crystal & case & theory & volume per atom [Å³ per atom] & lab value \\
\hline
Ru & -1.6% isotropic strain within the (0001) plane & EAM (force field) & 13.4 & unstrained Ru (P63/mmc): volume = 13.55 Å³/atom (diffraction) \\